DFT results

* BaLaNi2Ru2Ge4 (C222): MACE-MPA-0 (machine-learned potential) (remark: without LO-TO splitting) top zone-centre optical mode 230 1/cm
* CsLiNiF6 (P312), on the lattice of CsLiPdF6: SOGGA (remark: without LO-TO splitting) top zone-centre optical mode 628 1/cm
* Ga2AlPSb2 (Imm2): r²SCAN (remark: without LO-TO splitting) top zone-centre optical mode 381 1/cm
* Ba2YAlO5 (Imma): r²SCAN (remark: without LO-TO splitting) top zone-centre optical mode 788 1/cm
* CdPbP2 (I-42d): PET-OMAD-S (machine-learned potential) (remark: without LO-TO splitting) top zone-centre optical mode 298 1/cm
* TaCo2Ni (P4/mmm), on the lattice of TaRh2Ni: PET-OMat-S (machine-learned potential) (remark: without LO-TO splitting) top zone-centre optical mode 179 1/cm
* Sr2PtNi3 (R-3m): GGA-PBEsol (remark: without LO-TO splitting) top zone-centre optical mode 205 1/cm
* Ca3Cu2Ga (P4/mmm): HSE (remark: without LO-TO splitting) top zone-centre optical mode 173 1/cm
* Hf2ZrNbN4 (P-6m2): GGA-PBEsol (remark: without LO-TO splitting) top zone-centre optical mode 656 1/cm
* lanthanum orthovanadate (I41/a), at 1.5 GPa: r²SCAN (remark: without LO-TO splitting) top zone-centre optical mode 857 1/cm [expt.: LaVO4 (P21/c) at ambient pressure: highest zone-centre phonon 882 cm⁻¹ (single crystal, polarized Raman)]
* high-pressure orthorhombic iron tetraphosphide: HSE (remark: without LO-TO splitting) top zone-centre optical mode 545 1/cm
* IrNiSi4 (P4/mmm): GGA-PBEsol (remark: without LO-TO splitting) top zone-centre optical mode 428 1/cm
* Ba3Sc2Cu2O5Se2 (I4/mmm), on the lattice of Ba3Sc2Cu2O5S2: HSE (remark: without LO-TO splitting) top zone-centre optical mode 743 1/cm
* NbRuIrCo (Pmmm), -1.6% biaxial strain in the (001) plane: HSE (remark: without LO-TO splitting) top zone-centre optical mode 238 1/cm
* chalcostibite copper antimony disulphide, -1.2% biaxial strain in the (100) plane: r²SCAN (remark: without LO-TO splitting) top zone-centre optical mode 348 1/cm [expt.: CuSbS2 (chalcostibite, Pnma): highest zone-centre phonon 335 cm⁻¹ (film, Raman)]
* AuBiS2 (R-3m): r²SCAN+D4 (remark: without LO-TO splitting) top zone-centre optical mode 396 1/cm
* In2AlAs2N (Imm2): PET-OMat-S (machine-learned potential) (remark: without LO-TO splitting) top zone-centre optical mode 408 1/cm
* YSc2GaN4 (Pm), on the lattice of YIn2GaN4: SevenNet-0 (machine-learned potential) (remark: without LO-TO splitting) top zone-centre optical mode 582 1/cm
* Ba2AsCl (R-3m): DFT-LDA (remark: without LO-TO splitting) top zone-centre optical mode 153 1/cm
* InGaAl2Sb4 (P-4m2), at 3 GPa: GGA-PBEsol (remark: without LO-TO splitting) top zone-centre optical mode 341 1/cm
* K2SnHfSe4 (P2/m), +3.38% shear strain between [100] and [010]: r²SCAN (remark: without LO-TO splitting) top zone-centre optical mode 184 1/cm
* Sc4TiVNi6 (C2/m), at 15 GPa: r²SCAN (remark: without LO-TO splitting) top zone-centre optical mode 325 1/cm
* 10H-SiC (P3m1), at 4 GPa: GGA-PBEsol (remark: without LO-TO splitting) top zone-centre optical mode 960 1/cm [expt.: SiC (3C (zinc blende), F-43m) at ambient pressure: highest zone-centre phonon 797.5 cm⁻¹ (292 K, FTIR reflectance)]
* lithium platinate (C2/m), +2.25% uniaxial strain along [100], other dimensions held: r²SCAN (remark: without LO-TO splitting) top zone-centre optical mode 597 1/cm
* Ga5P2As3 (I-4m2), on the lattice of In5P2As3: GFN1-xTB (tight binding) (remark: without LO-TO splitting) top zone-centre optical mode 259 1/cm
* Zn3Si (P63/mmc): MACE-MPA-0 (machine-learned potential) (remark: without LO-TO splitting) top zone-centre optical mode 223 1/cm
* RbInGeBr6 (P312): PET-OMat-S (machine-learned potential) (remark: without LO-TO splitting) top zone-centre optical mode 183 1/cm
* Zr2N2O (I4/mmm): PET-OMAD-S (machine-learned potential) (remark: without LO-TO splitting) top zone-centre optical mode 735 1/cm
* In3Sc2Os (P4/mmm): HSE (remark: without LO-TO splitting) top zone-centre optical mode 308 1/cm
* BeCdO2 (I-42d): PBEsol+D3(BJ)-ATM (remark: without LO-TO splitting) top zone-centre optical mode 714 1/cm
* GaAl3N3P (Cm): r²SCAN (remark: without LO-TO splitting) top zone-centre optical mode 662 1/cm
* Hf3Co2Cu (P4/mmm): r²SCAN (remark: without LO-TO splitting) top zone-centre optical mode 192 1/cm